Simulation summary

LDA gives trigonal Zn2InNi2Ca in P-3m1, #164 (remark: doubtful: it includes the strain energy of another functional's geometry) an energy of formation of -0.20 eV/atom.

PET-OMat-S (machine-learned potential) predicts that GaAl3PAs3 in Amm2 (+3% biaxial strain in the (001) plane, other dimensions held) has an energy relative to the unstrained cell of 18.83 meV/atom and a mean in-plane stress, positive in tension of 4.122 GPa.

TASK gives hexagonal diamond Si in P63/mmc (+2% biaxial strain in the (11-20) plane, other dimensions held) a theoretical band gap of 0.84 eV. In experiments on unstrained Si (4-layer polytype, P63/mmc), the band gap is 1.2 eV (optical transmission).

TM predicts that tetragonal RuNi in P4/mmm, #123 (with the lattice vectors of NiPt) has a net moment of 0.00 μB/atom.

r2SCAN gives rhombohedral GaCsC2S6 in R-3, #148 (remark: doubtful) a static permittivity of 12.8.

HSE06 gives trigonal W5Mo4 in P-3m1, #164 (remark: without LO-TO splitting) a top optical phonon of 262 cm-1.

LDA gives tetragonal La2Sc in I4/mmm, #139 a density of states within about 0.2 eV of the Fermi level of 1.742 states/eV per atom.

r2SCAN gives monoclinic Al5GaN5As in Cm, #8 a density of states within about 0.4 eV of the Fermi level of 0.039 states/eV per atom.

PBEsol predicts that orthorhombic ordered Mg0.5Hg0.5O in Pmmn, #59 (remark: without LO-TO splitting) has a top optical phonon of 591 cm-1.

HSE06 gives Cs2AuBr in R-3m (on the lattice of Cs2AuCl) a theoretical smallest direct gap of 3.725 eV.

HISS predicts that tetragonal ordered La3Zn2Al0.5In0.5 in I4/mmm, #139 has a theoretical band gap of 0.00 eV.

PBEsol predicts that NaLi3Be2TeS3 in Cm has a volume of 18.0 Å³/atom.

rVV10 predicts that trigonal Mn2YbSb2 in P-3m1, #164 (remark: not the ground state; doubtful: it relaxed to a cell whose proportions differ from the given one's by over 8%; 4f moments left out) has a net moment of 1.32 μB/atom.

HSE06 predicts that rhombohedral Al2Ru5 in R-3m, #166 has a theoretical band gap of 0.00 eV.

r2SCAN predicts that CaMg3 in P63/mmc (remark: without LO-TO splitting) has a top optical phonon of 234 cm-1.

r2SCAN predicts that Hf2TaN3 in Immm has a density of 14.26 g/cm³, a mean distance to the nearest neighbour of 2.224 Å, a lattice constant a of 3.161 Å, a lattice constant b of 4.472 Å, a lattice constant c of 9.553 Å and a mean distance from the Ta site to its 6 nearest neighbours of 2.256 Å.

r2SCAN gives orthorhombic Sc2Se2Te in Immm, #71 (under biaxial strain of +0.5% in the (100) plane) a longest distance from Se to its first shell of neighbours of 2.715 Å and a strain normal to the (100) plane of -0.241 %.

PET-OMAD-S (machine-learned potential) predicts that CsCl-type AlPd has a volume of 14.1 Å³/atom.

HSE06 gives hexagonal ordered CaCuSb0.5As0.5 in P-6m2, #187 (remark: without LO-TO splitting) a top optical phonon of 237 cm-1.

r2SCAN-L gives IrNiCuAl3 in P4mm a density of states within about 0.2 eV of the Fermi level of 0.229 states/eV per atom.

r2SCAN+rVV10 gives monoclinic W2ZrS5Se in Cm, #8 (under biaxial strain of +1.5% in the (001) plane) a volume of 20.7 Å³/atom.

HSE06+D3 predicts that GeF4 in I-43m has a lowest optical phonon at the zone centre (negative if imaginary) of 120.1 cm⁻¹.

LDA gives orthorhombic Pd2Ta in Immm, #71 (remark: doubtful: it includes the strain energy of another functional's geometry) an energy of formation of -0.49 eV/atom.

HSE06 predicts that φ-In2Ag (under biaxial strain of -3% in the (110) plane) (remark: doubtful) has an energy relative to the unstrained cell of 6.665 meV/atom.

DD-r2SCANH predicts that rhombohedral LuH2Cl in R-3m, #166 has a theoretical band gap of 3.14 eV.

PBEsol predicts that orthorhombic Ag5Ni in Cmmm, #65 (under biaxial strain of -0.75% in the (001) plane) has a lowest optical phonon at the zone centre (negative if imaginary) of 103.1 cm⁻¹.

r2SCAN+rVV10 predicts that monoclinic Pb2VBr6 in C2/m, #12 (with the lattice vectors of VPb2I6) has a net moment of 0.33 μB/atom.

r2SCAN gives tetragonal AuKSi2 in P4/mmm, #123 a hole mass (harmonic mean over directions) of 0.500 m_e.

r2SCAN+rVV10 gives tetragonal PbMoY in P4/nmm, #129 (with the lattice vectors of YMoGe) a density of states within about 0.2 eV of the Fermi level of 0.782 states/eV per atom.

r2SCAN+D3(BJ) predicts that monoclinic ordered Hg0.25Zn0.75Te0.75S0.25 in Cm, #8 has an energy of formation of -0.48 eV/atom.

r2SCAN predicts that orthorhombic ordered Zr0.5Ti0.5TaMo3 in Amm2, #38 (under biaxial strain of -0.5% in the (001) plane) has a volume of 16.6 Å³/atom.

r2SCAN predicts that rhombohedral ordered HgSe0.5Te0.5 in R3m, #160 ((11-20)-plane biaxial strain: +4.5%, cell clamped out of plane) has an energy relative to the unstrained cell of 36.50 meV/atom and a mean in-plane stress, positive in tension of 3.599 GPa.